Simulation summary

Compound	Space group	System	Functional	Remark	Result	lab value
Ba₃Ru₂O₇	I4/mmm	-	r2SCAN+DMFT at 600 K	-	relative DMFT spectral weight of the magnetic ions at the poorer gap edge (taken as 0 for no gap or a gap set by a wide band) 0.00 %	-
Li11Mn12(BO3)12	P1	-	r2SCAN+U	-	formation energy from the elements -2.4 eV per atom	-
YCo₃GeB	P6/mmm	-	PBEsol+DMFT at 600 K with a fixed double counting, paramagnetic	-	DMFT bandgap Eg in the PM phase 0.0 eV; correlation-induced mass enhancement calculated with DMFT 1.32; γ_DMFT per f.u. 8.8 mJ/(mol K²); maximum instantaneous local moment along a single axis (DMFT) 1.40 Bohr magnetons; maximum single-axis long-lived local moment of the paramagnetic phase from DMFT 0.11 Bohr magnetons	-
CdZnSi₂As₄	I4̄	-	r2SCAN+rVV10	-	magnetic moment per atom 0.0 Bohr magnetons per atom	-
ZrPtSn	F-43m	-	a photovoltaic cell's simulation (drift-diffusion, with HSE06's gap and AMSET on r2SCAN's bands)	-	ηPV (638 nm laser illumination) 0.00 %	-
Ta₃Mo₂Os	Cmmm	-	r²SCAN	-	mass per unit volume 15.64 g/cm^3; formation energy with respect to competing phases 15 meV per atom; energy of cohesion 7.57 eV per atom; density of states at the Fermi energy 0.52 per eV per atom	-
NbCu₂	P6/mmm	-	the RPA on formation and cohesion (on r2SCAN's orbitals)	-	cohesive energy in the random-phase approximation 4.51 eV per atom; random-phase-approximation (RPA) formation energy -0.02 eV per atom	-
Mg₂B₂O₅	P2₁/c	-	r²SCAN	-	formation energy from the elements -2.8 eV per atom	-
La₃SbN₂ (112̄)	P2₁/m	-	r2SCAN+rVV10	-	surface energy per unit area 0.7 J/m²	-
Na2PdS2	Cmc21	-	the study of doping limits (r2SCAN, against HSE06's band edges)	-	p-type pinning energy relative to the VBM -0.60 eV; E_CBM − E_pin for n-type doping -0.12 eV	-
Chevrel LiMo₆Se₈	-	-	r²SCAN	-	V/N 21 Å3/atom	-
rutile GeO₂	-	no spin	r²SCAN	-	mass per unit volume 6.17 g/cm^3	GeO2 (tetragonal, P42/mnm): density = 6.24 g/cm³
layered perovskite Ca₂Nb₂O₇	P2₁	-	r²SCAN	-	magnetic moment per atom 0.0 Bohr magnetons per atom	-
TiTaSi	Fmmm	-	r²SCAN	-	mass per unit volume 9.04 g/cm^3; formation energy with respect to competing phases -11 meV per atom; energy of cohesion 6.46 eV per atom; density of states at the Fermi energy 0.59 per eV per atom	-
ZrV₃O₉	C2	-	r2SCAN+U	the magnetic order is undecided	magnetic moment per atom 0.1 Bohr magnetons per atom	-
BaCa₂Br₆	P3̄1m	-	r²SCAN	-	incompressibility 22 GPa	-
CaTeF₆	Fm3̄m	-	r²SCAN	-	mass per unit volume 2.88 g/cm^3; formation energy with respect to competing phases 105 meV per atom; energy of cohesion 4.08 eV per atom	-
CuTaS₃	Pnma	-	HSE06+D3	-	V/N 19 Å3/atom	volume = 19.80 Å³/atom (diffraction)
FeAlTiO₅	Cmc2₁	-	HSE06	-	calculated VBM–CBM gap 3.7 eV	-
La8CoNi2	C2/m	-	r²SCAN	-	mass per unit volume 6.28 g/cm^3; energy of cohesion 4.24 eV per atom	-
LaBi3Ni4O12	P1	-	r²SCAN	-	incompressibility 153 GPa	-
B₁₈H₁₆S₂	P2₁/c	-	r²SCAN	-	V/N 11 Å3/atom	volume = 10.87 Å³/atom (diffraction)
BaCuSn₂ (110)	Cmcm	-	r²SCAN	-	workfunction 2.7 eV	-
Ba₄FeNbO₈	P2₁/c	-	HSE06	-	formation energy from the elements -2.7 eV per atom	-
Ti₆Al₂N	I4/mmm	-	PBEsol+DMFT at 600 K with a fixed double counting, paramagnetic	-	DMFT bandgap Eg in the PM phase 0.0 eV; correlation-induced mass enhancement calculated with DMFT 1.26; γ_DMFT per f.u. 32.9 mJ/(mol K²); maximum instantaneous local moment along a single axis (DMFT) 1.64 Bohr magnetons; maximum single-axis long-lived local moment of the paramagnetic phase from DMFT 0.23 Bohr magnetons	-
SbTeBr (101̄3)	P3m1	-	r2SCAN+rVV10	-	surface energy per unit area 0.3 J/m²	-
NdTh₈	I4/mmm	-	r²SCAN	-	formation energy from the elements 0.0 eV per atom	-
Ta₂Si	I4/mcm	-	r²SCAN	-	magnetic moment per atom 0.0 Bohr magnetons per atom	-
SrBiO2Cl	Cmcm	-	HSE06	-	calculated Eg^dir 4.60 eV	band gap = 3.5 eV (powder)
CrV₃O₆	P1	-	r2SCAN+U	-	V/N 10 Å3/atom	-
Ti₃Se₄	P6₃/m	-	r²SCAN	-	maximum on-site magnetic moment 0.60 Bohr magnetons; saturation magnetic polarisation Js 0.00 T; absolute spin polarisation at the Fermi level 9 %; E(lowest non-FM order) − E(FM) -4 meV per magnetic atom	-
CaW₂O₇	Cmc2₁	-	G₀W₀@r2SCAN (with r2SCAN's spin-orbit coupling added)	-	calculated lowest direct G₀W₀ quasiparticle gap including SOC 3.71 eV; calculated direct QP gap minus fundamental QP gap (G_0W_0, SOC included) 0.53 eV	-